Simulation summary

Q: What does DFT (PBE) give for orthorhombic CaNiHg (Pnma, no. 62)?
A: The volume is 21 Å³/atom.

Task: estimate the DFT (PBEsol) result for hexagonal Sc2Nb2Al3 (P6/mmm, no. 191).
Answer: density of states within about 0.2 eV of the Fermi level 0.641 states/eV per atom

Task: estimate the HSEsol result for orthorhombic SnSi2O6 (C222, no. 21).
Answer: calculated smallest direct gap 5.151 eV

Q: What does PET-OMat-S (machine-learned potential) give for orthorhombic ordered Sc0.6In0.4N (Immm, no. 71)?
A: The energy of formation is -1.0 eV/atom.

Q: What does GW (G₀W₀@PBE) give for cubic CsPbBr3 (Pm-3m, no. 221)?
A: The calculated band gap is 2.6 eV.

Task: estimate the DFT (PBE) result for Al7As4Sb3 (R3m).
Answer: volume 26 Å³/atom

Q: What does r2SCAN+D3(BJ) give for TiSiP2I2 (Pm) (at 1 GPa)?
A: The calculated band gap is 0.0 eV.

Task: estimate the DFT (PBE) result for Pb2TiMnO6 (P4/mmm) (+1% biaxial strain in the (001) plane).
Answer: strain normal to the (001) plane -0.814 %

Q: What does SCAN give for rhombohedral NiFe (R-3m, no. 166)?
A: The density of states within about 0.2 eV of the Fermi level is 0.847 states/eV per atom, the mean Fermi velocity is 3.844 10⁵ m/s, the spin polarisation near the Fermi level is -68.34 % and the largest spin moment on one atom is 2.800 μB.
As measured, Fe0.5Ni0.5 (alloy, Fm-3m) has an ordered moment of 2.54 μB (single crystal, for Fe, 300 K, disordered, neutron scattering).

Q: What does DFT (PBEsol) give for rhombohedral Hf4ZrCN4 (R3m, no. 160) (uniaxially strained by +2.4% along [1-100], zero transverse strain)?
A: The calculated band gap is 0.0 eV.

Q: What does HSE06@PBE give for moschelite (HgI) (I4/mmm)?
A: The calculated band gap is 2.2 eV.
As measured, HgI (I4/mmm) has a band gap of 2.37 eV (at 300 K, by optical absorption, on a single crystal).

Q: What does GFN1-xTB (tight binding) give for Ge3Si (P3m1) (remark: without LO-TO splitting)?
A: The top optical phonon is 324 cm-1.

Task: estimate the r2SCAN meta-GGA result for orthorhombic TiSiO4 (Cmmm, no. 65).
Answer: calculated smallest direct gap 1.486 eV

Task: estimate the PBE0 result for Pb6SSe5 (Cm).
Answer: calculated smallest direct gap 2.368 eV

Q: What does PET-OMat-S (machine-learned potential) give for monoclinic ordered Sn3PbS0.5Se2.5Te (Pm, no. 6)?
A: The bulk modulus is 19 GPa.

Task: estimate the r2SCAN meta-GGA result for gamma-TiH (P42/mmc) (+1.2% biaxial strain in the (001) plane).
Answer: density of states within about 0.2 eV of the Fermi level 0.494 states/eV per atom, mean Fermi velocity 2.785 10⁵ m/s, energy relative to the unstrained cell 1.526 meV/atom and mean in-plane stress, positive in tension 2.228 GPa